Simulation summary

CdPd2Ti [P4/mmm, no. 123]; GGA-PBE; mean atomic volume: 17.0 Å³/atom
CoNiRuSi6 [P3m1, no. 156], +1% equibiaxial strain in (0001); GGA-PBEsol; lattice strain perpendicular to the (0001) planes: -0.841 %
AsBInSb [Pm, no. 6]; PET-MAD-S 1.6 (machine-learned potential); modulus of rigidity (Hill average): 31.54 GPa; Young's modulus E in the Hill approximation: 82.21 GPa; Poisson's ratio (Voigt–Reuss–Hill average): 0.303; empirical-model Hv: 4.763 GPa; longitudinal acoustic velocity (polycrystalline average): 4.368 km s⁻¹; polycrystalline transverse sound velocity: 2.321 km s⁻¹
MoSTe [R3m, no. 160], +1.2% equibiaxial strain in (0001); HSEsol; computed E_gap: 0.72 eV
MoSe2Te2W [P-6m2, no. 187], +2.4% equibiaxial strain in (0001); r2SCAN+rVV10; computed lowest direct bandgap: 0.207 eV
Mg7Mn [Fm-3m]; MACE-MPA-0 (machine-learned potential) (remark: not the ground state; without LO-TO splitting); highest optical phonon frequency at Γ: 253 cm^-1
YSc2InN4 [R3m], -0.75% biaxial strain in the (0001) plane; GGA-PBE; mean atomic volume: 12.6 Å³/atom
SSeSnZn, two-dimensional (2D) nanosheet, uniaxial strain of +2% in the sheet plane, transverse to the shortest primitive vector; GGA-PBEsol; resulting in-plane strain in the transverse direction: -0.538 %
Cs4Cu6Te5 [P31m, no. 157], +1.6% equibiaxial strain in (11-20); GGA-PBE; E_strained − E_unstrained: -0.115 meV per atom; mean biaxial stress (tension positive): -0.056 GPa
Ge2O5SbSc [P3m1, no. 156]; LAK (remark: doubtful: it includes the strain energy of another functional's geometry); E_form: -1.65 eV atom⁻¹
Fe3Pt2Re3 [Amm2, no. 38]; WC; net magnetic moment μ: 0.47 μB per atom
MoPtSe4 [P2/m, no. 10]; rVV10 (remark: not the ground state); mean atomic volume: 22.3 Å³/atom
Gd3AuB4 [Immm]; PBE+U; mean atomic volume: 17.0 Å³/atom
cadmium telluride; GGA-PBE; lattice constant a: 6.619 Å; ρ_calc: 5.496 g cm⁻³; average nearest-neighbour interatomic distance: 2.866 Å; shortest Cd–neighbor distance in the first coordination shell: 2.866 Å; maximum first-shell Cd–neighbour separation r_max: 2.866 Å [experiment: a = 6.477 Å, density = 5.85 g/cm³ (300 K)]
Laves phase CsBi2 [Fd-3m], on the lattice of RbBi2; PET-OMat-S (machine-learned potential); longitudinal acoustic velocity (polycrystalline average): 2.647 km s⁻¹; polycrystalline transverse sound velocity: 1.430 km s⁻¹; elastic Debye temperature θD: 141.3 K [experiment: unstrained CsBi2 (Fd-3m): Debye temperature = 123 K (single crystal, calorimetric, low-temperature specific heat)]
CaIn2 [P6_3/mmc, no. 194], (10-10) plane strained biaxially by +1.5%, remaining dimensions unchanged; PBE+D3(BJ); density of states within about 0.2 eV of the Fermi energy: 0.174 states/eV per atom
GeScGaS4 [I-4m2]; GGA-PBE; mean atomic volume: 20.0 Å³/atom
Al10NbTa [R-3, no. 148]; TPSS (remark: doubtful: it includes the strain energy of another functional's geometry); E_form: -0.22 eV atom⁻¹
PZT 50/50 [P4mm, no. 99]; rev-vdW-DF2; hole eff. mass (directional harmonic avg.): 0.575 m_e
yttrium tantalate [P-4m2, no. 115]; GGA-PBEsol (remark: doubtful: it includes the strain energy of another functional's geometry); E_form: -3.18 eV atom⁻¹ [experiment: YTaO4 (M' monoclinic, P2/c): formation enthalpy = -2067 kJ/mol, or -3.571 eV/atom (powder, 298 K, oxide melt solution calorimetry with literature oxide enthalpies)]
delta-tungsten mononitride [P-6m2, no. 187], uniaxially strained by +3.6% along [1-100]; GGA-PBE; mean atomic volume: 10.6 Å³/atom [experiment: unstrained WN (P-6m2): volume = 10.23 Å³/atom (diffraction)]
AlAs3Ga2In3P3 [P31m, no. 157], +1% equibiaxial strain in (0001); HSEsol; computed lowest direct bandgap: 0.555 eV
HfZr5N6 [P-6m2], +1% biaxial strain in the (10-10) plane; r²SCAN; mean atomic volume: 12.2 Å³/atom
BaCaHf2O6 [P4/mmm]; rev-vdW-DF2; computed lowest direct bandgap: 3.712 eV
H-LaBO3 [P21/m], +2% uniaxial strain along [001], other dimensions held; GGA-PBE (remark: without LO-TO splitting); highest optical phonon frequency at Γ: 1226 cm^-1
LiNa5S6 [Amm2, no. 38]; HSE06@PBE; computed lowest direct bandgap: 2.801 eV
Cl6Cs2HoK [Fm-3m, no. 225]; DFT-LDA; net magnetic moment μ: 0.40 μB per atom
Nb2CN [C2/m], -4.5% biaxial strain in the (001) plane; GGA-PBE; mean atomic volume: 10.4 Å³/atom
Ba2TiRuO6 [C2/m]; GGA-PBE; computed E_gap: 0.00 eV
molybdenum [Fm-3m, no. 225]; SCAN; mean atomic volume: 15.8 Å³/atom [experiment: Mo (Im-3m): volume = 15.58 Å³/atom (diffraction)]
PtSe [Fm-3m, no. 225]; GGA-PBEsol; mean atomic volume: 17.7 Å³/atom
wurtzite magnesium telluride, -1.5% equibiaxial strain in (0001); MACE-MPA-0+D3(BJ) (machine-learned potential); mean atomic volume: 32.5 Å³/atom [experiment: unstrained MgTe (P63mc): volume = 32.42 Å³/atom (diffraction)]